First-principles data

[DFT-PBEsol] CdHg₃S₂Se₂ [#156]: volume = 27.1 Å³/atom
[PET-OMat-S (machine-learned potential)] α-Sn: volume = 36.8 Å³/atom; vs lab value: volume = 34.19 Å³/atom (diffraction)